First-principles data

Crystal, Symmetry, Functional, Result, expt.
Be10P2Se7, "P42/nmc, No. 137", "an independent-particle absorption spectrum (r2SCAN+rVV10, shifted to HSE06's gap)", high-frequency dielectric constant ε∞ in the independent-particle approximation 6.31; IPA birefringence Δn(0) in the static limit 0.024; static refractive index in the independent-particle approximation 2.51; difference in optical absorption threshold between polarizations 1.37 eV; calculated absorption onset offset E_onset − Eg 1.27 eV, -
demicheleite-(Cl) (BiSCl), Pnma, r2SCAN+rVV10, volume per atom 26 Å^3/atom, volume = 25.79 Å³/atom (diffraction)
BeZn2Se3, "Imm2, No. 44", "a calculation of effective masses (r2SCAN on HSE06's structure, without spin-orbit coupling)", r²SCAN mean hole effective mass mh* 0.52 m_0; conduction-band density of states effective mass 0.17 m_0; lightest principal electron mass 0.17 m_0; m*e along the heaviest axis 0.18 m_0; energy separation to the next conduction band at the CBM 1.57 eV; valence-band DOS effective mass 0.85 m_0, -
HfP2S7, "C2, No. 5", the Bethe-Salpeter equation (on r2SCAN's bands), "Bethe-Salpeter binding energy Eb of the first singlet exciton 0.502 eV; energy offset ΔE of the lowest optically bright exciton from the lowest singlet state 0.000 meV; total oscillator strength of the first bright excitonic transition 0.19 per nm³; f_osc (first bright exciton, optimal polarization) 0.6 per nm³; singlet–triplet exchange splitting of the lowest exciton 76.7 meV", -
inverse spinel In2MgO4, "Imma, No. 74", "a calculation of effective masses (r2SCAN on HSE06's structure, without spin-orbit coupling)", direction-averaged hole mass 3.13 m_0; conduction-band density of states effective mass 0.25 m_0; lightest principal electron mass 0.25 m_0; m*e along the heaviest axis 0.26 m_0; energy separation to the next conduction band at the CBM 3.09 eV; valence-band DOS effective mass 3.66 m_0, -
rhombohedral BiAlO3, R3c, r2SCAN, D_calc 8.47 g/cm^3; ΔE vs. competing phases 53 meV/atom; crystal binding energy relative to isolated atoms 5.14 eV/atom, "density = 8.201 g/cm³ (perovskite, from unit-cell volume)"
Ca3GeTe4, R3m, rev-vdW-DF2, D_calc 4.67 g/cm^3, -
IrRh6Sc, "Fm-3m, No. 225", r2SCAN, "width of the hyperbolic energy window 0.00 eV; CIELAB chroma C*ab 7; CIE 1976 lightness (L*) 91; a* -2; colour coordinate b* 7; minimum principal-axis plasma energy ħω_p,min 7.14 eV", -
ScAsSe, P4/nmm, rev-vdW-DF2, net magnetic moment μ 0.0 μB/atom, -
ThTe4, "P4/mcc, No. 124", rev-vdW-DF2, E_form -0.7 eV/atom, -
CdAu3, "Pm-3m, No. 221", PBEsol, 300 K nanowire resistivity for a square cross section 8 nm on a side 16.6 μΩ cm, -
Bi2TlLi3, "P-3m1, No. 164", r2SCAN, D_calc 7.86 g/cm^3; ΔE vs. competing phases 71 meV/atom; crystal binding energy relative to isolated atoms 2.26 eV/atom; DOS(EF) 0.41 per eV per atom, -